## α-NiS in P63/mmc, #194, at 10 GPa
LDA results
mean density of states in a window of roughly ±0.2 eV centred on EF: 0.564 states/eV per atom
mean magnitude of the group velocity on the Fermi surface: 3.806 10⁵ m/s

## K2Te in Fm-3m, #225
GW (G0W0@PBE) results
calculated band gap: 3.72 eV

## WMoGeSi in P3m1
r²SCAN results
volume per atom: 15.3 Å³ per atom

## BaAl4 in I4/mmm, #139
MACE-MPA-0 (machine-learned potential) results
E_form: -0.24 eV per atom
lab value: formation enthalpy = -28 kcal/mol (298 K)

## Zr2VCN2 in P-3m1, #164
GGA-PBE results
remark: doubtful
calculated band gap: 0.00 eV

## MoPt2 in Immm, #71
GGA-PBEsol results
volume per atom: 14.9 Å³ per atom
lab value: volume = 15.06 Å³/atom (diffraction)

## ScAuGe in P63mc, #186, -1.5% biaxial strain in the (0001) plane
GGA-PBEsol results
remark: doubtful
mean density of states in a window of roughly ±0.2 eV centred on EF: 0.181 states/eV per atom

## GaAlAs2 in P-4m2, #115, on the lattice of GaAlP2
LDA results
calculated band gap: 1.13 eV

## MAX-phase Ti2CGe, +1% biaxial strain in the (0001) plane
r²SCAN results
volume per atom: 13.5 Å³ per atom

## AgInS2 in R-3m, #166, on the lattice of NaInS2
HSE06 results
calculated band gap: 0.95 eV
lab value: unstrained AgInS2 (chalcopyrite, I-42d): band gap = 1.9 eV

## delafossite CuAlO2 in R-3m, #166, -2% biaxial strain in the (0001) plane
rigid-ion Morse (force field) results
E(ε) − E(0): 10.08 meV/atom
mean in-plane stress (negative in compression): -8.556 GPa

## body-centered cubic Li
r²SCAN results
ρ(300 K): 9.9 micro-ohm cm
lab value: resistivity = 9.3 μΩ cm (293 K)

## rocksalt KCl in Fm-3m, #225
GGA-PBEsol results
volume per atom: 30.5 Å³ per atom
lab value: volume = 31.15 Å³/atom (diffraction)

## wurtzite AlN in P63mc, #186, at 2 GPa
PBEsol on HSE06 bands with spin–orbit coupling results
isotropic average of the electron mobility at T = 300 K: 739.2 cm²/(V s)
electron mobility in the ab plane at 300 K: 859.7 cm²/(V s)
c-axis electron mobility μn (300 K): 498.4 cm²/(V s)
μp at 300 K (isotropic average): 67.93 cm²/(V s)
μh (⊥ c, 300 K): 27.14 cm²/(V s)
μh,c (300 K): 149.5 cm²/(V s)
lab value: AlN (P63mc) at ambient pressure: electron mobility = 426 cm²/(V s); AlN (wurtzite, P63mc) at ambient pressure: hole mobility = 14 cm²/(V s) (300 K, intrinsic), hole mobility = 14 cm²/(V s) (highest value)

## L12 Pt3Y
GGA-PBEsol results
density ρ: 16.70 g/cm^3
mean NN distance: 2.872 angstrom
cell parameter a: 4.062 angstrom
mean Y-site bond distance (CN = 12): 2.872 angstrom
lab value: a = 4.076 Å

## AlB2N2P in P3m1, #156
LDA results
E_form: -0.83 eV per atom

## hexagonal NiTe
GGA-PBEsol results
ρ(300 K): 16.2 micro-ohm cm

## zincblende CdSe in F-43m, #216
GW (G0W0@PBE) results
calculated band gap: 1.27 eV
lab value: band gap = 1.7 eV (sphalerite, 300 K, direct)

## half-Heusler HfNiSi
HSE06 results
calculated band gap: 0.91 eV

## NaMgAs in P4/nmm, +2% biaxial strain in the (001) plane
GGA-PBEsol results
softest optical mode frequency at q = 0 (negative if unstable): 72.23 cm⁻¹
directionally averaged lattice thermal conductivity κL at 300 K: 1.753 W m⁻¹ K⁻¹
lattice thermal conductivity perpendicular to the c axis at 300 K: 2.031 W m⁻¹ K⁻¹
c-axis lattice thermal conductivity at 300 K: 1.198 W m⁻¹ K⁻¹
orientation-averaged phonon thermal conductivity at 300 K for isotopically pure material: 1.780 W m⁻¹ K⁻¹

## brucite (MgH2O2), at 6 GPa
HSE06@PBE results
calculated band gap: 7.01 eV

## CaSn2Sb2 in P-3m1, #164
PET-OMAD-S (machine-learned potential) results
C11: 48.16 GPa
C12: 55.64 GPa
C13: 26.23 GPa
C33: 58.88 GPa
C44: 13.31 GPa

## B1 LiCl
r2SCAN+D3(BJ) results
volume per atom: 16.3 Å³ per atom
lab value: volume = 17.00 Å³/atom (diffraction)

## LaAl2Ge2 in P-3m1
MACE-MPA-0 (machine-learned potential) results
volume per atom: 22.7 Å³ per atom
lab value: volume = 22.43 Å³/atom (diffraction)